Computed values

HSE06 gives Li4 Mn3 Ni1 O16 P4 (Pm) a calculated band gap of 4.18 eV.

HSE06 gives O5 Sr2 Ti2 (Cc) a calculated band gap of 1.30 eV.

HSE06 predicts that Ag1 F6 Li1 Zr1 (P-31c) has a calculated band gap of 5.45 eV.

HSE06 predicts that hafnium pyrophosphate (HfP2O7) (P2_1/c) has a calculated band gap of 7.12 eV.

r2SCAN gives Bi2MgMnS4Br2 (C2/m) a calculated band gap of 1.77 eV.

HSE06 predicts that Hf4 N5 Sc1 (R-3m) has a calculated band gap of 0.00 eV.

r2SCAN gives Ag2 In1 Zr2 (Cmmm) a calculated band gap of 0.00 eV.

r2SCAN gives Ni1 S4 Sr1 U1 (P2_1/m) a calculated band gap of 0.00 eV.

HSE06 gives Cs3LaSb2O6 (P-3m1) a calculated band gap of 4.05 eV.

HSE06 predicts that KNa2Tl3Cl6 (C2/m) has a calculated band gap of 4.14 eV.

r2SCAN gives Al3 Pd1 Sc2 (P6_3/mmc) a calculated band gap of 0.00 eV.

HSE06 predicts that S4 Sc1 Si1 Tl1 (P2_1/m) has a calculated band gap of 2.94 eV.

r2SCAN+rVV10 gives K6 O1 S2 (P2_1/c) a calculated band gap of 1.34 eV.

r2SCAN+rVV10 gives Hg1 K1 S3 Y1 (Cmcm) a calculated band gap of 2.24 eV.

HSE06 predicts that Cl8 K1 Tl1 Zn2 (C2/m) has a calculated band gap of 2.78 eV.

HSE06 gives Ba4Si2Te5Se3 (P1) a calculated band gap of 2.18 eV.

GW (G0W0@r2SCAN) gives Ga1 O6 Y3 (Cmc2_1) a calculated band gap of 6.03 eV. Experiment gives Ga1 O6 Y3 (Cmc21) a band gap of 5.49 eV (powder, UV-visible absorption).

HSE06 predicts that Eu1 H5 Rh1 (P2_12_12_1) has a calculated band gap of 1.25 eV.

r2SCAN gives In5 Zr2 (P4/mbm) a calculated band gap of 0.00 eV.

r2SCAN+rVV10 predicts that Na1 P2 Rb2 Tl1 (Ibam) has a calculated band gap of 0.97 eV.

HSE06 predicts that F5 Mg1 U1 (C2/c) has a calculated band gap of 2.55 eV.

r2SCAN gives C2 Ni1 Pa2 (I4/mmm) a calculated band gap of 0.00 eV.

HSE06 predicts that B2 Bi1 Li1 O6 (R-3) has a calculated band gap of 3.18 eV.

HSE06 gives Se5 Sn5 Te1 (C2/m) a calculated band gap of 0.00 eV.

r2SCAN gives Ca2SiO4 (P21/m) a calculated band gap of 4.99 eV.

r2SCAN gives B1 Ir6 Mn2 (Fm-3m) a calculated band gap of 0.00 eV.

HSE06 predicts that Co1 O6 Pb2 Te1 (R-3) has a calculated band gap of 3.36 eV.

HSE06 predicts that Li3 Mn1 O6 Ta1 (C2) has a calculated band gap of 3.78 eV.

HSE06 predicts that Ag1 Ge1 La2 Se5 (Cmc2_1) has a calculated band gap of 0.00 eV.

r2SCAN+U gives Pb2NiWO6 (Fm-3m) a calculated band gap of 3.17 eV.

HSE06 predicts that Pt1 Rh1 Si2 Y1 (P4/nmm) has a calculated band gap of 0.00 eV.

HSE06 predicts that Cs1 K1 Sb2 Zn2 (P-3m1) has a calculated band gap of 1.29 eV.